full-Heusler ScPd2Sn; PBEsol; electron-phonon coupling constant λ 0.790; electrons' mean free path at 300 K 3.406 nm [measured: electron–phonon coupling constant = 0.52 (polycrystal, by McMillan's formula, inverted McMillan formula from Tc and the Debye temperature)]
orthorhombic Mo2VSi6 (space group C222, orthorhombic), on the lattice of Ti2VSi6; r2SCAN; electron-phonon coupling constant λ 0.228; electrons' mean free path at 300 K 7.570 nm
ZrMoGe4 (space group Cmmm), on the lattice of WMoGe4; r2SCAN; electron-phonon coupling constant λ 0.371; electrons' mean free path at 300 K 9.470 nm
Ca2ZnAl (space group Cmcm); r2SCAN; electron-phonon coupling constant λ 0.405; electrons' mean free path at 300 K 5.929 nm
orthorhombic ordered W0.375Mo0.625 (space group Fmmm, orthorhombic); r2SCAN; electron-phonon coupling constant λ 0.351; electrons' mean free path at 300 K 14.78 nm
cubic BaSrIn (space group F-43m, cubic); r2SCAN (remark: doubtful); electron-phonon coupling constant λ 0.348; electrons' mean free path at 300 K 4.024 nm
orthorhombic ZrNbN2 (space group Pmma, orthorhombic), on the lattice of TaNbN2; r2SCAN; electron-phonon coupling constant λ 0.401; electrons' mean free path at 300 K 6.383 nm
trigonal Ga4N3As (space group P3m1, trigonal), +3% biaxial strain in the (10-10) plane, other dimensions held; r2SCAN; electron-phonon coupling constant λ 0.250; electrons' mean free path at 300 K 22.16 nm
cubic CaCu5 (space group F-43m, cubic); r2SCAN; electron-phonon coupling constant λ 0.394; electrons' mean free path at 300 K 8.290 nm
TiV6Ga (space group Amm2); r2SCAN (remark: doubtful); electron-phonon coupling constant λ 1.151; electrons' mean free path at 300 K 1.480 nm
orthorhombic IrRh3 (space group Cmmm, orthorhombic); r2SCAN; electron-phonon coupling constant λ 0.433; electrons' mean free path at 300 K 6.751 nm
cubic LiCu2Ge (space group Fm-3m, cubic); PBEsol; electron-phonon coupling constant λ 0.349; electrons' mean free path at 300 K 15.25 nm
cubic TiRh7 (space group Fm-3m, cubic); r2SCAN; electron-phonon coupling constant λ 0.381; electrons' mean free path at 300 K 7.492 nm
B1 titanium carbide; PBEsol; electron-phonon coupling constant λ 0.200; electrons' mean free path at 300 K 21.69 nm
monoclinic W3TiN4 (space group Pm, monoclinic); PBEsol (remark: doubtful); electron-phonon coupling constant λ 0.292; electrons' mean free path at 300 K 4.846 nm
cubic TiTaNbRh (space group F-43m, cubic), on the lattice of TiTaMoRh; r2SCAN; electron-phonon coupling constant λ 0.413; electrons' mean free path at 300 K 5.250 nm
WMo5 (space group Cmmm); PBEsol; electron-phonon coupling constant λ 0.398; electrons' mean free path at 300 K 12.57 nm
orthorhombic PtRh3 (space group Cmmm, orthorhombic); PBEsol; electron-phonon coupling constant λ 0.396; electrons' mean free path at 300 K 6.502 nm
PtCu2Al (space group Pmm2); r2SCAN; electron-phonon coupling constant λ 0.260; electrons' mean free path at 300 K 16.03 nm
TiTaNb2W4 (space group C2/m); r2SCAN; electron-phonon coupling constant λ 0.619; electrons' mean free path at 300 K 4.984 nm
orthorhombic LaZr3 (space group Pmm2, orthorhombic); r2SCAN (remark: doubtful); electron-phonon coupling constant λ 1.284; electrons' mean free path at 300 K 1.285 nm
Pt7Pd (space group Fm-3m); r2SCAN; electron-phonon coupling constant λ 0.563; electrons' mean free path at 300 K 5.214 nm
A15 Nb3Te; r2SCAN; electron-phonon coupling constant λ 0.643; electrons' mean free path at 300 K 4.014 nm
C54 titanium disilicide, -1% biaxial strain in the (010) plane; PBEsol; electron-phonon coupling constant λ 0.260; electrons' mean free path at 300 K 13.22 nm